Pb$_{2}$Ta$_{15}$O$_{32}$ (space group R$\bar{3}$); r²SCAN (remark: doubtful: the cell is unstable against strain in DFT); stiffness matrix element C44: 8.31 GPa; isotropic Poisson ratio (VRH): 0.380
LaZrSbO$_{6}$(11$\bar{2}$0) surface (space group P312), 10.8 Å film; HSE; CBM depth below vacuum: 3.23 eV
Mg2HgZnS4 (space group I-42m); r²SCAN; volume per atom: 22.6 A^3/atom
BiSeBr (space group P6$_{3}$mc), sheet, 3 layers; HSE06+D3; calculated smallest direct gap: 1.759 eV; vs observed: BiSeBr (Pnma): smallest direct gap 1.54 eV (film, room-temperature photoluminescence peak)
Ag3TeSe3Br (space group R3m), P substituting for Se, 1 in 12; r²SCAN+D4; net μ$_{spin}$ per cell: 1 Bohr magnetons; largest local magnetic moment (spin contribution): 0.307 Bohr magnetons
GeI$_{2}$ (space group R$\bar{3}$m), neutral native I interstitial, 36-atom cell; rVV10; calculated widest DOS gap near the Fermi level E$_{F}$: 0.994 eV; calculated energy gap between occupied and unoccupied states: 0.000 eV; vs observed: undoped GeI2 (P-3m1): band gap 2.59 eV (optical measurement)
Ba$_{2}$CaF$_{6}$ (space group Immm); r²SCAN (remark: doubtful); hole effective mass (harmonic mean over directions): 4.540 m0
FeB-type HfSi (space group Pnma); PET-MAD-S 1.6 (machine-learned potential); volume per atom: 16.9 A^3/atom; vs observed: volume 16.97 Å³/atom (diffraction)
Ca2PdNi3As4 (space group P-4m2), neutral Ca vacancy, 30-atom cell, from the pure elements; BEEF-vdW (remark: doubtful: it includes the strain energy of another functional's geometry); energy of formation: 3.19 eV
Ir$_{6}$Rh$_{6}$TiAl$_{3}$ (space group Fmm2); GGA-PBEsol; incompressibility: 278 GPa
MnAg$_{3}$S$_{4}$(100) surface (space group I$\bar{4}$2m), 11.2 Å film; r²SCAN; net magnetization: 0.25 μB/atom
Ti$_{2}$MoC$_{3}$ (space group Pnma), Hf-for-Ti substitution (site 1 of 2), 1 in 16; GGA-PBEsol; substitutional energy: 0.32 eV
Ti3Ir (space group Fm-3m), neutral B interstitial, 32-atom cell; GGA-PBEsol; density of states N(E) averaged over approximately E$_{F}$ ± 0.4 eV: 1.295 states/eV per atom
WNiSi(001) surface (space group Pnma), 13.9 Å film; GGA-PBEsol; surface energy γ: 2.93 J/m²
Y2Ir3NiAl4 (space group P-4m2); HSE; density of states N(E) averaged over approximately E$_{F}$ ± 0.4 eV: 0.419 states/eV per atom
IrPd$_{2}$Zn$_{5}$(100) surface (space group I4/mmm), 5.8 Å film; BLYP; WF: 3.97 eV
TaCo$_{2}$Ni(100) surface (space group I$\bar{4}$m2), 9.0 Å film; LDA; WF: 4.74 eV
delafossite AgInO$_{2}$, W-for-Ag substitution, 1 in 7; r²SCAN+rVV10 (remark: doubtful: the run may have ended in a false, metastable or unconverged electronic or spin state); substitutional energy: 2.48 eV
In$_{5}$NP$_{2}$Sb$_{2}$(11$\bar{2}$0) surface (space group R3m), 6.3 Å film; PET-OMat-S (machine-learned potential) (remark: doubtful: the cells may differ in a second way, such as a distortion that only some of them made, so their differences needn't come from the stated change); surface energy γ: 0.32 J/m²
TiMnO$_{4}$ (space group P2/c), neutral vacancy on the Ti sublattice, 24-atom cell, from the pure elements; GGA-PBEsol (remark: not the ground state); energy of formation: 11.35 eV
AgZn2GaO4 (space group I-42m), neutral Zn vacancy, 32-atom cell, from the pure elements; r²SCAN; energy of formation: 5.03 eV
Co$_{2}$PtAl$_{3}$ (space group P4/mmm); r²SCAN; lattice parameter a: 2.802 Å; length of lattice vector c: 9.414 Å; density ρ: 8.851 g/cm³; mean NN distance: 2.492 Å; closest atom–atom distance: 2.453 Å
La$_{6}$Pd$_{12}$PtZn$_{4}$ (space group Im$\bar{3}$m), far pair; r²SCAN; density of states N(E) averaged over approximately E$_{F}$ ± 0.4 eV: 0.384 states/eV per atom; pair interaction energy (negative = attractive): -0.004 eV
ScTiP (space group P4/nmm), neutral N at an interstitial site, 48-atom cell; GGA-PBEsol; density of states N(E) averaged over approximately E$_{F}$ ± 0.4 eV: 0.759 states/eV per atom